{"compound": "InGaS₂", "system": "2D form, uniaxial Δa/a0 = +1% at fixed transverse dimensions, with a the shortest lattice vector", "method": "DFT-PBEsol", "IP [eV]": 6.19}
{"compound": "BiSb₃SeTe₅", "space_group": "R3m, #160", "system": "uniaxial ε_[1-100] = +3%, ε⊥ = 0", "method": "PBE+D3(BJ)", "remark": "doubtful: the gap is so narrow that the bands may be crossed or inverted", "calculated smallest valence-to-conduction band gap at the same k-point [eV]": 0.103}
{"compound": "L12 TaCo₃", "space_group": "Pm-3m, #221", "method": "DFT-PBE", "V/N [Å³ per atom]": 12.0, "experimental value": "volume = 12.36 Å³/atom (diffraction)"}
{"compound": "InGa₄Sb₅", "space_group": "R3m, #160", "system": "+1% (0001) biaxial strain", "method": "DFT-PBEsol", "V/N [Å³ per atom]": 30.2}
{"compound": "Ni₂AgSn", "space_group": "Fm-3m, #225", "system": "+0.8% (111) biaxial strain", "method": "DFT-PBEsol", "V/N [Å³ per atom]": 14.2}
{"compound": "TaNbCo₄", "space_group": "R-3m, #166", "system": "(11-20)-layered antiferromagnetic order", "method": "BLYP", "net magnetic moment μ [μ_B/atom]": 0.00}
{"compound": "rock-salt NbC", "space_group": "Fm-3m", "method": "DFT-PBEsol", "lattice parameter a [Å]": 4.447, "crystallographic density Dx [g/cm3]": 7.922, "average nearest-neighbor distance [Å]": 2.224, "shortest center-to-vertex distance in the Nb coordination polyhedron [Å]": 2.224, "d_max from Nb to its first coordination shell [Å]": 2.224, "experimental value": "a = 4.461 Å (γ, fcc (rock-salt)), density = 7.82 g/cm³ (cubic, theoretical (fully dense))"}
{"compound": "Ti2GeSi3", "space_group": "C222", "system": "+1.2% uniaxial strain along [001]", "method": "DFT-PBE", "calculated VBM–CBM gap [eV]": 0.00}
{"compound": "TiSSe", "system": "2D form, at the lattice parameters of SnSSe", "method": "DFT-PBE", "remark": "doubtful", "IP [eV]": 5.70}
{"compound": "Ca₂Y₂CBi₂", "space_group": "P-6m2, #187", "method": "DFT-PBEsol", "V/N [Å³ per atom]": 29.3}
{"compound": "cubic perovskite BaRuO₃", "space_group": "Pm-3m, #221", "system": "uniaxially strained by +1% along [111]", "method": "DFT-PBEsol", "lattice parameter a [Å]": 3.977, "crystallographic density Dx [g/cm3]": 7.561, "average nearest-neighbor distance [Å]": 2.151, "shortest center-to-vertex distance in the Ba coordination polyhedron [Å]": 2.800, "d_max from Ba to its first coordination shell [Å]": 2.824, "average lateral strain [%]": -0.278, "experimental value": "unstrained BaRuO3 (Pm-3m): a = 4.006 Å (powder X-ray diffraction)"}
{"compound": "Re₂S₃Se", "space_group": "P3m1, #156", "method": "PBE+D3(BJ)", "heat of formation [eV atom⁻¹]": -0.33}